- CsCl-type IrAl: DFT (r2SCAN) polycrystalline shear modulus in the Voigt-Reuss-Hill approximation 110.7 GPa, VRH Young's modulus 290.0 GPa, elastic constant C11 354.6 GPa, elastic constant C12 203.9 GPa, elastic constant C44 143.2 GPa, ν_VRH 0.310
- rhombohedral BiAlO3 in R3c, +2.4% uniaxial strain along [0001]: vdW-DF2 harmonic mean of the directional hole effective masses 1.911 m_0
- NaLiS2 in P63/mmc, +2.25% biaxial strain in the (0001) plane, other dimensions held: hybrid DFT (HSE06) calculated minimum vertical band gap 2.123 eV
- Na2ClI in R-3m, No. 166: RPBE formation energy per atom -1.53 eV per atom
- orthorhombic potassium metaniobate, Pm before optimization: revPBE energy per atom referenced to the Amm2 structure 0.14 meV atom⁻¹
- VMoTe4 in P2/m, No. 10: vdW-DF-cx (remark: doubtful: it includes the strain energy of another functional's geometry) formation energy per atom -0.17 eV per atom
- InB2P3 in P-6m2, No. 187: DFT (LDA) (remark: doubtful: it includes the strain energy of another functional's geometry) formation energy per atom 0.26 eV per atom
- Ti5CN4 in C2/m, No. 12: PET-OMat-S (machine-learned potential) B0 267 GPa
- K2TaVO6 in Fm-3m, No. 225: PBE+U (remark: doubtful) harmonic mean of the directional hole effective masses 1.417 m_0
- InGaAlP3 in Imm2, No. 44: revPBE calculated minimum vertical band gap 1.339 eV
- Ga2LuAlO6 in R3, -2% uniaxial strain along [0001]: DFT (r2SCAN) electron effective mass m* 0.33 m_0
- Cu (copper) in Fm-3m, No. 225: GFN1-xTB (tight binding) longitudinal acoustic velocity (polycrystalline average) 3.565 km s⁻¹, aggregate shear-wave velocity VS 1.538 km s⁻¹, θD from the mean sound velocity 214.6 K; vs measured: longitudinal speed of sound 4800 m/s (ultrasound), transverse speed of sound 2250 m/s (polycrystal, ultrasonic), Debye temperature 344 K (calorimetric, limit T to 0 K)
- SbB3O6 in C2, No. 5: DFT (LDA) min. optical phonon freq. at Γ (imag. as negative) 148.0 1/cm
- Cu8SbAs3 in Amm2, No. 38: PBE+D3(BJ)+SOC mean density of states in a window of roughly ±0.4 eV centred on EF 0.332 states/eV per atom
- SnGeSi in Imm2, No. 44, +3% uniaxial strain parallel to [100]: LAK (remark: doubtful: so small a gap may close between the k-points) calculated bandgap energy 0.10 eV
- MgI2O6 in P3, No. 143, (0001) plane strained biaxially by -1.6%: PBE+D3(BJ) (0001) out-of-plane strain 2.128 %
- Sc2In2BN5 in R3m, No. 160: MACE-MPA-0 (machine-learned potential) (remark: without LO-TO splitting) highest phonon wavenumber at q = 0 (without LO–TO splitting) 616 1/cm
- MgZn5O6 in P3m1, No. 156, (0001) plane strained biaxially by +1%: PET-OMAD-S (machine-learned potential) E_strained − E_unstrained 1.572 meV atom⁻¹, mean in-plane stress (negative in compression) 2.096 GPa
- KCrAs2O7 in C2, No. 5: revTPSS calculated bandgap energy 1.81 eV
- Li6SbBi in R-3m, +1% biaxial strain in the (0001) plane, other dimensions held: DFT-PBEsol harmonic mean of the directional hole effective masses 0.219 m_0, E_strained − E_unstrained 0.739 meV atom⁻¹, mean in-plane stress (negative in compression) 0.910 GPa
- MnP-type nickel monosilicide, uniaxial ε_[001] = +2.4%, ε⊥ = 0: DFT-PBE (remark: without LO-TO splitting) highest phonon wavenumber at q = 0 (without LO–TO splitting) 387 1/cm; vs measured: NiSi (Pnma): highest zone-centre phonon 398 cm⁻¹ (film, Raman scattering at room temperature)
- TiPtSi in F-43m, No. 216, cell parameters taken from TiNiSi: DFT (r2SCAN) polycrystalline shear modulus in the Voigt-Reuss-Hill approximation 94.74 GPa, VRH Young's modulus 261.1 GPa, elastic constant C11 442.7 GPa, elastic constant C12 313.8 GPa, elastic constant C44 122.7 GPa
- SrPbTi2O6 in Amm2, No. 38, -3% biaxial strain parallel to (001), zero out-of-plane strain: DFT-PBEsol harmonic mean of the directional hole effective masses 0.612 m_0, E_strained − E_unstrained 30.75 meV atom⁻¹, mean in-plane stress (negative in compression) -14.47 GPa
- Cd4ZnS5 in Imm2, No. 44: PET-MAD-S 1.6 (machine-learned potential) volume 24.1 Å³ per atom
- SnSi2O6 in C222, No. 21, at 4 GPa: rev-vdW-DF2 volume 15.4 Å³ per atom
- Co6PtNi in P-6m2, No. 187, -1.6% uniaxial strain parallel to [0001]: DFT-PBEsol lattice parameter along the a axis 5.052 angstrom, unit-cell parameter c 3.967 angstrom, D_calc 11.50 g/cm^3, nearest-neighbor distance averaged over all atoms 2.433 angstrom, minimum first-shell distance around Pt 2.509 angstrom, longest Pt bond length in the first coordination shell 2.526 angstrom
- YAl3B2N6 in Cm, No. 8: PBE0@PBE calculated minimum vertical band gap 3.025 eV
- MgLi2 in Fd-3m, No. 227, (001) plane strained biaxially by -1%: DFT-PBEsol mean density of states in a window of roughly ±0.2 eV centred on EF 0.524 states/eV per atom, E_strained − E_unstrained 0.638 meV atom⁻¹, mean in-plane stress (negative in compression) -0.423 GPa
- MgLaScO4 in I4mm, No. 107: DFT-PBE electron effective mass m* 0.61 m_0
- Ti3VGe4Si4 in Imm2: revTPSS volume 14.4 Å³ per atom
- GaAlN2 in P3m1, -1.5% biaxial strain in the (11-20) plane: HSE06@PBE calculated minimum vertical band gap 4.124 eV
- K5AgSe3 in P-62m, No. 189: DFT-PBEsol (remark: doubtful) mean electronic dielectric constant ε∞ 4.337, directionally averaged long-wavelength refractive index 2.083